We ran HSE on wurtzite gallium(III) antimonide (P6_3mc, no. 186) and found that its calculated band gap is 0.74 eV. Experimentally, GaSb (P63mc) has a band gap of 0.84 eV (nanostructure, monochromated valence EELS onset).
We ran r²SCAN+rVV10 on LaO(IO3) (P21/c) and found that its calculated band gap is 2.47 eV.
When LiZnGaO3 (Cmc2_1, no. 36) is calculated with HSE, the formation energy is -1.90 eV/atom.
We ran r²SCAN on MgRh3Al2 (P-3m1, no. 164) and found that its density is 7.90 g/cm³, its energy above competing phases is -6 meV/atom, its cohesive energy is 5.21 eV/atom and its states at Fermi level is 0.19 per eV per atom.
We ran r²SCAN+rVV10 on aluminium trifluoride (P6/mmm, no. 191) and found that its lowest optical vibration at Γ is 149 cm⁻¹ and its highest vibration at Γ, with the longitudinal shift is 813 cm⁻¹.
We ran an independent-particle absorption spectrum (r²SCAN, shifted to HSE06's gap) on RbSbB2O6 (Pmn21) and found that its birefringence at 589 nm is 0.044, its refractive index at 589 nm is 1.66 and its calculated height of the onset of absorption above the band gap is 0.53 eV.
We ran r²SCAN+rVV10 on TaNCl2 (Imm2, no. 44) and found that its static dielectric constant is 37.2.
We ran r²SCAN on CuSi2P3 (Cc) and found that its density is 3.30 g/cm³ and its cohesive energy is 4.18 eV/atom.
We ran r²SCAN on PtZnGa (F-43m, no. 216) and found that its net magnetic moment is 0.00 μB/atom.
When NaScIn2Cl6 (Fm-3m) is calculated with r²SCAN+rVV10, the density-of-states mass of the electrons is 8.26 mₑ, the electron mass in the lightest direction is 2.90 mₑ, the electron mass in the heaviest direction is 2.90 mₑ, the electrons' distance to the next band at their edge is 0.25 eV, the density-of-states mass of the holes is 2.29 mₑ and the hole mass in the lightest direction is 1.00 mₑ.
We ran rev-vdW-DF2 on CaBiI (P4/nmm) and found that its net magnetic moment is 0.00 μB/atom.
When RbBaLuF6 (P312, no. 149) is calculated with r²SCAN, of the electrons alone, at long wavelengths, the refractive index is 1.427 and the birefringence is 0.028.
We ran linear response in r²SCAN on AgAu2 (I4/mmm, no. 139) and found that its electron-phonon coupling λ in r2SCAN is 0.20.
We ran r²SCAN on isokite (CaMg(PO4)F) and found that its density is 3.26 g/cm³, its energy above competing phases is -6 meV/atom and its cohesive energy is 5.66 eV/atom. When it is measured, the density is 3.29 g/cm³ (isokite, measured specific gravity).
We ran r²SCAN+rVV10 on SrMg2Cd2 (I4/mmm, no. 139) and found that its net magnetic moment is 0.00 μB/atom.
When scheelite-type PbWO4 (I41/a) is calculated with HSE, the formation energy is -1.89 eV/atom. As measured, it has a formation enthalpy of -1121 kJ/mol (tetragonal).
When bismuthyl iodate (P2_1/c, no. 14) is calculated with r²SCAN+D4, the formation energy is -0.84 eV/atom.
When SrLaCrS4 (I4mm) is calculated with r²SCAN+rVV10, averaged at 300 K, the mean hole mass is 1.66 mₑ.
When KAlSiS4 (I-4) is calculated with LDA, the density is 2.28 g/cm³.
We ran r²SCAN on SnO2 (C2/m) and found that its net magnetic moment is 0.00 μB/atom.
We ran r²SCAN+D4 on Zn2Si2As3P (Fmm2, no. 42) and found that its density is 4.48 g/cm³ and its energy above competing phases is 49 meV/atom.
When Li3SbO4 (I4/mmm) is calculated with r²SCAN, the density is 4.70 g/cm³ and the cohesive energy is 4.29 eV/atom.
When thallous tetrafluoroborate (I4_1/amd, no. 141) is calculated with r²SCAN, the net magnetic moment is 0.00 μB/atom.
When Hg2CdCl4 (C2/m) is calculated with HSE06+D3, the volume is 25.7 Å³/atom.